Simulation summary

When titanium orthosilicate (TiSiO4) (space group F-43m, #216) is calculated with LDA, the calculated smallest valence-to-conduction band gap at the same k-point is 4.140 eV.

We ran TM on lithium orthoniobate (Li3NbO4) (space group I4/mmm, #139) (+1.5% (110) biaxial strain) and found that its V/N is 9.0 Å3/atom. As measured, unstrained Li3NbO4 (C2/m) has a volume of 9.48 Å³/atom (300 K, diffraction).

When Al2CTe (space group P-4m2) is calculated with r²SCAN, the V/N is 18.8 Å3/atom.

When GaZnHfMg (space group Pmmm, #47) is calculated with r²SCAN, the E_form is -0.30 eV/atom.

When WSrCa2O6 (space group C2/m, #12) is calculated with Hartree-Fock, the calculated VBM–CBM gap is 12.74 eV.

When ordered AlP0.5Sb0.5 (space group Pmc21, #26) (P = 6 GPa) is calculated with DD-RSH-CAM, the calculated smallest valence-to-conduction band gap at the same k-point is 1.357 eV.

When Ti3Ir2NiZn3 (space group P-62m) is calculated with MACE-MPA-0 (machine-learned potential), the lowest zone-centre optic mode frequency (negative when imaginary) is 61.81 1/cm.

We ran r²SCAN on CdRuSrH6 (space group Cm, #8) and found that its calculated VBM–CBM gap is 2.69 eV.

We ran GGA-PBEsol on Ag2SiSe3 (space group P21/c, #14) (-3.6% axial strain along [010] at fixed cross-section) (remark: without LO-TO splitting) and found that its highest optical phonon frequency at Γ is 453 1/cm.

We ran HSE12 on Sn2Pb2MgTe5 (space group Imm2, #44) and found that its calculated VBM–CBM gap is 0.66 eV.

When ZnAgGaPt (space group P4mm, #99) is calculated with GGA-PBEsol (remark: without LO-TO splitting), the highest optical phonon frequency at Γ is 190 1/cm.

We ran GGA-PBEsol on Sn2Ni2ScLa (space group P-3m1, #164) (applied [11-20]–[0001] shear of +2.25%) and found that its N(E) within ~0.2 eV of EF is 0.493 states/eV per atom, its E_strain is 1.583 meV/atom and its tangential stress is 1.112 GPa.